Q: What does SCAN give for Pb8C7Ge (#156)?
A: The electronic density of states near the Fermi level (within about 0.4 eV) is 0.185 states/eV per atom.

Task: estimate the GGA-PBEsol result for YCd3 (Fm-3m) (at 3 GPa).
Answer: electronic density of states near the Fermi level (within about 0.2 eV) 0.311 states/eV per atom and mean Fermi velocity ⟨v_F⟩ 8.528 10⁵ m/s

Q: What does GGA-PBE give for NaSbTe2 (#166)?
A: The enthalpy of formation is -0.5 eV per atom.

Task: estimate the PET-MAD-S 1.6 (machine-learned potential) result for NiCoSi4 (#123) (-2% (001) biaxial strain).
Answer: E_strain 7.918 meV per atom and average in-plane stress (σ_xx + σ_yy)/2 (tensile > 0) -5.181 GPa

Q: What does GGA-PBEsol give for CuPt-ordered In0.5Ga0.5Sb?
A: The a-axis lattice constant is 4.467 Å, the c-axis length is 21.95 Å, the crystal density is 5.622 g/cm^3 and the average nearest-neighbour interatomic distance is 2.695 Å.

Task: estimate the GGA-PBE result for alumina (#15).
Answer: cell volume per atom 12 A^3/atom
Experiment gives Al2O3 (R-3c) a volume of 8.47 Å³/atom (diffraction).

Task: estimate the DFT-LDA result for rock-salt niobium nitride.
Answer: electronic density of states near the Fermi level (within about 0.2 eV) 0.426 states/eV per atom and mean Fermi velocity ⟨v_F⟩ 9.121 10⁵ m/s

Task: estimate the GGA-PBE result for Co2CrBSi (#63).
Answer: maximum atom-resolved spin moment 1.170 μB

Task: estimate the SevenNet-l3i5 (machine-learned potential) result for HgCd2S2Se (#156) (remark: without LO-TO splitting).
Answer: highest Γ-point phonon frequency 264 cm⁻¹

Task: estimate the GGA-PBE result for AgSn2 (R-3m).
Answer: enthalpy of formation 0.1 eV per atom

Task: estimate the TPSS result for Mn2FePd (P4/mmm).
Answer: total DOS at the Fermi energy 0.638 states/eV per atom, mean Fermi velocity ⟨v_F⟩ 2.873 10⁵ m/s, spin polarisation near the Fermi level 53.06 % and maximum atom-resolved spin moment 3.199 μB

Q: What does HSE give for Sr3VMnO8 (R3m)?
A: The maximum atom-resolved spin moment is 1.783 μB.

Q: What does GLLB-SC give for Sn2Rb2O3 (#166) (-0.5% (0001) biaxial strain)?
A: The computed E_g^dir is 2.639 eV.

Q: What does MACE-MPA-0 (machine-learned potential) give for Sn2CuAg (#156)?
A: The min. optical phonon freq. at Γ (imag. as negative) is 33.23 cm⁻¹.

Task: estimate the DFT-LDA result for Hf2CaSrO6 (#121) (-2.4% (001) biaxial strain) (remark: doubtful).
Answer: harmonic mean of the directional hole effective masses 0.812 m_e

Q: What does DFT-LDA give for Ge2SiN4 (Cc) (-3% uniaxial strain along [010], other dimensions held)?
A: The computed E_g^dir is 3.079 eV.

Task: estimate the GGA-PBE result for β-pyrochlore W2CsO6 (+1% (001) biaxial strain).
Answer: cell volume per atom 16 A^3/atom

Task: estimate the r²SCAN result for SnAuAgMg (#216).
Answer: electronic density of states near the Fermi level (within about 0.2 eV) 0.272 states/eV per atom

Q: What does GGA-PBEsol give for Cr2As (#129) (remark: doubtful)?
A: The total magnetic moment per atom is 0.2 Bohr magnetons per atom.

Task: estimate the GGA-PBEsol result for ZrHf2SiO8 (#65) (constrained to the Hf2ZrTiO8 lattice).
Answer: harmonic mean of the directional hole effective masses 2.355 m_e

Q: What does PET-OMat-S (machine-learned potential) give for ordered Hg0.5Zn0.5S (#156) (+1% (11-20) biaxial strain)?
A: The E_strain is 1.395 meV per atom and the average in-plane stress (σ_xx + σ_yy)/2 (tensile > 0) is 0.957 GPa.

Task: estimate the r2SCAN+D3(BJ) result for H4CaMgO4 (#12).
Answer: bulk modulus 50 GPa

Task: estimate the GGA-PBE result for berlinite (aluminum phosphate) (#152) (-0.8% (0001) biaxial strain).
Answer: computed E_gap 5.8 eV
As measured, unstrained AlPO4 (phase not stated) has an optical gap of 8.1 eV.

Task: estimate the GGA-PBE result for YAlN2 (P3m1) (remark: doubtful: it includes the strain energy of another functional's geometry).
Answer: enthalpy of formation -1.4 eV per atom

Task: estimate the PBE+D3(BJ) result for Mo3WS3Se5 (#156) (+2.4% (0001) biaxial strain).
Answer: a-axis lattice constant 3.306 Å, c-axis length 24.80 Å, crystal density 6.811 g/cm^3, average nearest-neighbour interatomic distance 2.484 Å, minimum first-shell distance around S 2.428 Å and longest S bond length in the first coordination shell 2.433 Å

Q: What does GGA-PBE give for Zn2CdMgO4 (#6)?
A: The enthalpy of formation is -1.6 eV per atom.

Task: estimate the GGA-PBEsol result for Ag3In (P-3m1).
Answer: electronic density of states near the Fermi level (within about 0.2 eV) 0.292 states/eV per atom and mean Fermi velocity ⟨v_F⟩ 10.83 10⁵ m/s

Q: What does GGA-PBE give for MgCd2HgS4 (Amm2) (remark: without LO-TO splitting)?
A: The highest Γ-point phonon frequency is 310 cm⁻¹.

Task: estimate the PET-OMAD-S (machine-learned potential) result for Al2In (#164).
Answer: min. optical phonon freq. at Γ (imag. as negative) 13.18 cm⁻¹

Q: What does PBE+D3(BJ) give for zirconium ditelluride (#164) (-2% (0001) biaxial strain)?
A: The electronic density of states near the Fermi level (within about 0.2 eV) is 0.364 states/eV per atom, the mean Fermi velocity ⟨v_F⟩ is 5.867 10⁵ m/s, the E_strain is 6.748 meV per atom and the average in-plane stress (σ_xx + σ_yy)/2 (tensile > 0) is -1.846 GPa.

Task: estimate the r2SCAN0 result for α-Si3N4 (P31c) (+3% biaxial strain in the (0001) plane, other dimensions held).
Answer: computed E_gap 6.7 eV
Measurements on unstrained Si3N4 (P31c) find an optical gap of 5.6 eV (powder, diffuse reflectance edge).

Q: What does GGA-PBEsol give for Fe5Co3Pt2 (P4/mmm) (-2% biaxial strain in the (001) plane) (remark: doubtful)?
A: The E_strain is 5.855 meV per atom.